DFT results

compound	symmetry	system	theory	remark	result	expt.
Na2LiGa3S3Se3	P31m	(10-10) surface, 5.6 Å film	PBE+D3(BJ)	doubtful: the cells may differ in a second way, such as a distortion that only some of them made, so their differences needn't come from the stated change	electron affinity 3.25 eV	-
diantimony tritelluride	R$\bar{3}$m	-	DFT (LDA)	-	volume 30.9 Å³ per atom	volume 31.24 Å³/atom (diffraction)
Fe$_{3}$Sn	-	(0001)-oriented film, about 8 Å thick, with Ge for the outermost Sn	DFT-PBEsol	-	magnetic moment 1.69 μB per atom	-
HfSn2GeO8	Immm	In substituting for Sn, 1 in 4	DFT-r2SCAN	-	lattice constant a 6.287 Å; lattice constant b 6.685 Å; lattice constant c 6.684 Å; mean distance from the doped site to its 6 nearest neighbours 2.137 Å; change in volume per atom 1.410 %	-
Na$_{2}$InAgH$_{4}$O$_{4}$	I$\bar{4}$2m	-	PBE+D3(BJ)	-	electron effective mass 0.60 electron masses	-
hexagonal germanium(IV) oxide	-	fluorine dopant on an oxygen site (F$_{O}$), 5.56% F	DFT-PBEsol	-	lattice constant a 5.059 Å; lattice constant c 5.739 Å; mean distance from the doped site to its 2 nearest neighbours 1.936 Å; change in volume per atom 2.844 %	-
beta-MoB	Cmcm	(001) surface, 9.2 Å film	DFT-PBEsol	-	density of states within about 0.2 eV of the Fermi level 0.645 states/eV per atom	-
Nb4SiTe4	Pbam	sheet, 1 layer	optB88-vdW	-	ionization energy 5.00 eV	-